rev-vdW-DF2 gives monoclinic Ge4SSe3 (No. 6) a length of lattice vector a of 4.371 angstrom, a lattice constant b of 3.843 angstrom, a c of 10.93 angstrom and a conventional unit cell angle β of 90.32 degrees.

PBE predicts that the (11-20) surface plane of rhombohedral In2PAs (No. 166) (t_film = 3.9 Å) has a density of states within about 0.2 eV of the Fermi energy of 0.303 states/eV per atom.

Experimentally, TiTe2 (1T-CdI2 type, P-3m1) has a work function of 5.5 eV ((001) face, very-low-energy electron diffraction). LDA gives a two-dimensional crystal of CdI2-type TiTe2 (number of layers: 2) a work function Φ of 5.03 eV.

SevenNet-0 (machine-learned potential) gives a neutral Ca monovacancy in cubic CaTiO3 (No. 221) (40-atom cell, μi = μi(pure element)) a formation energy of 7.29 eV.